Computed values

According to DFT (PBE), a neutral N-site vacancy (VN) (next to 6 Ti) in HfTi$_{2}$N$_{3}$ (No. 164) (periodic cell with 24 atoms) has an average DOS within approximately ±0.4 eV of the Fermi level of 0.424 states/eV per atom.

According to DFT (PBE), ordered AlP$_{0.25}$As$_{0.75}$ (No. 25) has a total (electronic + ionic) dielectric constant of 11.3.

According to DFT (PBE), a neutral Si vacancy in TaSiC2 (R3m) (28-atom cell) has an average DOS within approximately ±0.4 eV of the Fermi level of 0.280 states/eV per atom.

According to PBE+D3(BJ), a sheet of 4H-SnS2 (P63mc) (2 layers) has an electron affinity of 5.26 eV. When SnS2 (P-3m1) is measured, the electron affinity is 4.2 eV.

According to PET-OMat-S (machine-learned potential), the (110) surface plane of cubic GaN (4.8 Å thick) has a surface energy σ of 1.79 J/m^2.

According to LDA+U, Cu2Ti3TeP6O24 (R3) has a theoretical energy gap of 1.49 eV.

At the DFT (PBE) level, AlWCN (No. 156) shows a ΔH$_{f}$ of -0.24 eV/atom.

According to r2SCAN meta-GGA, ordered Ge$_{0.5}$Si$_{0.5}$O$_{2}$ (No. 18) has a theoretical energy gap of 3.59 eV.

At the MACE-MPA-0 (machine-learned potential) level, a neutral Zn-on-Sn antisite (site 2 of 2) in Sn3ZnO4 (Pmm2) (32-atom cell, from the pure elements) (remark: doubtful: it includes the strain energy of another functional's geometry) shows a formation enthalpy of 0.55 eV.

At the DFT (PBEsol) level, MgO shows a volume per atom of 9.3 Å³/atom. Measurements on it find a volume of 9.33 Å³/atom (diffraction).

According to HSE06@PBE, a sheet of BiSb3Se3Te3 (Cm) (1 layer) (remark: doubtful) has an IP of 5.70 eV.

According to PBE0@PBE, alpha-GeS has a theoretical lowest direct band-gap energy E$_{dir}$ of 2.493 eV. Measurements on GeS (Pnma) find a smallest direct gap of 1.6 eV (single crystal, room-temperature absorption).